DFT results

Formula	Space group	Case	Method	Remark	Result	measured
Au2Ga5	-	(001) film, about 10 Å thick (on the ordered crystal's own axes), with Cu for the outermost Au	HSE06	-	calculated electronic band gap 0.00 eV	-
MgZn<sub>2</sub>Se<sub>2</sub>Te(100) surface	#44	4.1 Å thick layer	HISS	-	calculated minimum direct energy gap 3.926 eV	-
CsAuSe<sub>3</sub>(100) surface	#15	9.1 Å thick layer	r2SCAN+rVV10	-	calculated minimum direct energy gap 1.354 eV	-
Y<sub>3</sub>PdZn<sub>2</sub>	#123	neutral N interstitial, supercell size: 24 atoms, reference: pure elements	r²SCAN	-	E<sub>form</sub> -1.98 eV	-
hafnium mononitride	#189	-	r²SCAN	-	V/N 12.6 Å³/atom	HfN (Fm-3m): volume = 11.53 Å³/atom (diffraction)
SrZn	-	slab model of the (001) surface, thickness ≈ 12 Å, Si substituted for the outermost Zn	HSE06	-	calculated electronic band gap 0.00 eV	-
RbAlC<sub>2</sub>O<sub>6</sub>	#148	Al-site Cd, substituted fraction x = 1/4	r²SCAN	-	total spin moment per cell 1 Bohr magnetons; maximum site-projected spin moment 0.061 Bohr magnetons	-
germanium monosulfide	#38	Ge-site Sb (4-fold site), substituted fraction x = 1/12	r²SCAN	doubtful: it includes the strain energy of another functional's geometry	energy of substitution 0.53 eV	-
AuAg<sub>2</sub>Sn	#123	neutral Au-on-Ag antisite, supercell size: 32 atoms, reference: pure elements	HSE06	doubtful: it includes the strain energy of another functional's geometry	E<sub>form</sub> 0.01 eV	-
B1 zinc(II) oxide	-	Zn-site Fe, substituted fraction x = 1/16	vdW-DF2	doubtful: it includes the strain energy of another functional's geometry	energy of substitution 0.93 eV	-
Sc<sub>3</sub>Ga<sub>2</sub>Al<sub>3</sub>N<sub>8</sub>	#156	Ga-site Zn (site 2 of 2), substituted fraction x = 1/6	r²SCAN	doubtful: the moment doesn't fit the electron count, so bands are partly filled on this k-mesh	total spin moment per cell 0.750 Bohr magnetons; maximum site-projected spin moment 0.130 Bohr magnetons	-
Ti<sub>4</sub>RhAg	#123	-	PBEsol	-	V/N 15.8 Å³/atom	-